B2BeC2 in #194
functional: DFT (r2SCAN)
computed band gap: 0.12 eV

Hf2N3O2Ta in #63
functional: hybrid DFT (HSE06)
computed band gap: 3.02 eV

rosiaite-type O6Sb2Sr
functional: an optimally tuned hybrid with spin-orbit coupling
computed band gap: 6.06 eV
lab value: band gap 5.0 eV (powder, optical)

Sr2PbSe3 in I4/mmm
functional: DD-r2SCANH with spin-orbit coupling
computed band gap: 1.57 eV

ordered Mg0.5Cd0.5O in #33
functional: hybrid DFT (HSE06)
computed band gap: 2.90 eV

Ba4O12Sn3Ti in #229
functional: hybrid DFT (HSE06)
computed band gap: 4.14 eV

O3W in #63
functional: hybrid DFT (HSE06)
computed band gap: 2.07 eV
lab value: O3W (phase not stated): band gap 2.7 eV (indirect, approximate)

As2AuY in #129
functional: r2SCAN+rVV10
computed band gap: 0.00 eV